DFT results

1. Ag-Ta-W compound AgTaW2 in No. 35: PET-OMat-S (machine-learned potential) atomic volume 17.0 Å^3/atom
2. cadmium palladium fluoride (CdPdF6) in No. 148: PBEsol atomic volume 13.6 Å^3/atom; vs experiment: volume = 13.40 Å³/atom (diffraction)
3. NiB in Cmcm: r2SCAN atomic volume 7.9 Å^3/atom; vs experiment: volume = 8.02 Å³/atom (diffraction)
4. In3PSb2 in Imm2: SCAN atomic volume 31.3 Å^3/atom
5. lanthanum boride (LaB6) in No. 221: PBEsol atomic volume 10.1 Å^3/atom; vs experiment: volume = 10.26 Å³/atom (diffraction)
6. PbF2 in Fm-3m: LDA atomic volume 16.3 Å^3/atom; vs experiment: volume = 18.02 Å³/atom (diffraction)
7. delafossite CuLaO2 in No. 166: PET-OMat-S (machine-learned potential) atomic volume 18.3 Å^3/atom; vs experiment: volume = 18.10 Å³/atom (diffraction)
8. B2 AgSc, external pressure of 10 GPa: PBEsol atomic volume 17.7 Å^3/atom; vs experiment: AgSc (Pm-3m) at ambient pressure: volume = 19.86 Å³/atom (diffraction)
9. tantalum arsenide (TaAs2) in No. 12: LDA atomic volume 17.3 Å^3/atom
10. Pt: GFN1-xTB (tight binding) atomic volume 17.3 Å^3/atom; vs experiment: volume = 15.09 Å³/atom (diffraction)
11. tantalum vanadium boride (Ta2VB6) in No. 166: PBEsol atomic volume 8.7 Å^3/atom
12. strontium palladium oxide (Sr2PdO3) in No. 71: PBEsol atomic volume 14.8 Å^3/atom; vs experiment: volume = 15.10 Å³/atom (diffraction)
13. PdTe2 in P-3m1: revTPSS atomic volume 24.3 Å^3/atom; vs experiment: volume = 23.90 Å³/atom (113 K, diffraction)
14. tantalum ruthenium antimonide (TaRuSb) in No. 216: LDA atomic volume 18.7 Å^3/atom
15. nickel silver germanide (Ni2AgGe) in No. 225: r2SCAN atomic volume 12.9 Å^3/atom
16. ringwoodite (Mg2SiO4), ε_biax = +0.8% in the (001) plane: PBEsol atomic volume 9.5 Å^3/atom; vs experiment: unstrained Mg2SiO4 (Fd-3m): volume = 9.36 Å³/atom (diffraction)
17. Sn-In compound SnIn2 in No. 225: PET-OMAD-S (machine-learned potential) atomic volume 29.9 Å^3/atom
18. titanium niobium carbide (TiNbC2) in No. 123: r2SCAN atomic volume 10.7 Å^3/atom
19. sodium nitride (NaN3) in No. 12: PBEsol atomic volume 14.5 Å^3/atom
20. Nb2CGa MAX phase in P63/mmc: PBEsol atomic volume 14.2 Å^3/atom
21. Heusler AlPd2Zr: PBEsol atomic volume 16.3 Å^3/atom
22. rock-salt TiN in Fm-3m: PBEsol atomic volume 9.3 Å^3/atom; vs experiment: volume = 9.51 Å³/atom (diffraction)
23. lithium barium antimonide (LiBaSb) in No. 194: MS2 atomic volume 31.5 Å^3/atom; vs experiment: volume = 31.22 Å³/atom (293 K, diffraction)
24. W-Mo compound W2Mo in No. 164: EAM (force field) atomic volume 15.9 Å^3/atom
25. cadmium sulfide (CdS) in No. 194: PBEsol atomic volume 19.9 Å^3/atom; vs experiment: CdS (F-43m): volume = 24.81 Å³/atom (diffraction)
26. L12 Tl3La: LDA atomic volume 26.4 Å^3/atom
27. rock-salt SrSe, external pressure of 6 GPa: PBE atomic volume 27.9 Å^3/atom; vs experiment: SrSe (Fm-3m) at ambient pressure: volume = 30.23 Å³/atom (diffraction)
28. FeAs2 in Pnnm: PET-OMAD-S (machine-learned potential) atomic volume 14.8 Å^3/atom; vs experiment: volume = 15.23 Å³/atom (diffraction)
29. alpha-Sn in Fd-3m, -3% biaxial strain in the (001) plane: r2SCAN atomic volume 34.3 Å^3/atom; vs experiment: unstrained Sn (Fd-3m): volume = 34.19 Å³/atom (diffraction)
30. copper sulfide (CuS) in No. 194: PET-OMat-S (machine-learned potential) atomic volume 14.7 Å^3/atom; vs experiment: CuS (Cmcm): volume = 16.71 Å³/atom (8 K, diffraction)
31. lanthanum aluminum germanide (LaAlGe) in No. 109, ε_biax = +2.4% in the (001) plane: revPBE+D3(BJ) atomic volume 23.3 Å^3/atom; vs experiment: unstrained LaAlGe (I41md): volume = 23.23 Å³/atom (diffraction)
32. calcium zinc antimonide (CaZn2Sb2) in No. 164: PBE atomic volume 26.5 Å^3/atom; vs experiment: volume = 25.50 Å³/atom (diffraction)